DFT results

| compound | symmetry | case | theory | remark | V/N [Å3/atom] | measured |
|---|---|---|---|---|---|---|
| ordered In2Se0.5S0.5 | R-3m, No. 166 | - | r²SCAN | - | 26.5 | - |
| CuGaSi2O6 | R3 | -1% biaxial strain in the (0001) plane | LDA | - | 8.6 | - |
| Ta5C3Sb2 | R-3m, No. 166 | - | r²SCAN | - | 14.8 | - |
| Ta3Mo5 intermetallic | Imm2, No. 44 | 2 GPa | r²SCAN | - | 16.3 | - |
| sodium nitride | Pm-3m, No. 221 | - | M06-SX | - | 26.4 | volume 26.37 Å³/atom (293 K, diffraction) |
| SrSb4O6Br2 | I4/mmm | -1.5% biaxial strain in the (001) plane | SevenNet-l3i5+D3(BJ) (machine-learned potential) | - | 17.4 | - |
| C34H30N4S2 | P-1, No. 2 | - | rVV10 | doubtful: the cell isn't fully relaxed | 9.6 | volume 10.35 Å³/atom (293 K, diffraction) |
| ordered In0.2Ga0.8P | Cm, No. 8 | - | HSE06 | - | 21.3 | - |
| CrTiSiC3 | P3m1, No. 156 | - | HSE06 | - | 11.5 | - |
| Sc3HfCo4 intermetallic | Pmmm, No. 47 | (001) biaxial strain, ε = +0.75% | GGA-PBEsol | - | 14.8 | - |
| barium calcium vanadium oxide (BaCaV2O7) | C2, No. 5 | - | GGA-PBEsol | - | 16.0 | - |
| Na2TcF6 | P-3m1 | - | GGA-PBEsol | - | 12.5 | - |
| NiSi2P3 | Cc, No. 9 | - | AM05 | - | 17.1 | - |
| iron carbodiimide | P6_3/mmc, No. 194 | - | r²SCAN | not the ground state | 10.3 | volume 10.87 Å³/atom (293 K, diffraction) |
| lithium thallium titanium fluoride (LiTlTiF6) | P312, No. 149 | (0001) biaxial strain, ε = +3% | GGA-PBEsol | - | 16.1 | - |
| SrNiSeO6 | P312, No. 149 | - | r²SCAN | - | 12.3 | - |
| Ag4InGa | Cmcm | -0.5% biaxial strain in the (100) plane | GGA-PBEsol | - | 17.4 | - |
| C26H12F2N2O4 | P2_1/c, No. 14 | 2 GPa | r2SCAN+D3(BJ) | - | 9.0 | C26H12F2N2O4 (P21/c) at ambient pressure: volume 10.64 Å³/atom (295 K, diffraction) |
| RaAs2O6 | P-31m, No. 162 | - | GGA-PBEsol | - | 14.1 | - |
| TiRh4Zn2Ge | P4/mmm | +2% biaxial strain in the (001) plane | r²SCAN | - | 13.8 | - |
| C5H2BrI2N | P2_1/c, No. 14 | - | LDA | - | 16.9 | volume 18.93 Å³/atom (299 K, diffraction) |
| C4H5I3O3 | P-1 | at 6 GPa | r2SCAN+D3(BJ) | - | 12.4 | - |
| Rh2NiAgAl4 intermetallic | Amm2, No. 38 | 10 GPa | r²SCAN | - | 12.9 | - |
| AlBiS | C2/m | - | r2SCAN+D3(BJ) | - | 27.1 | - |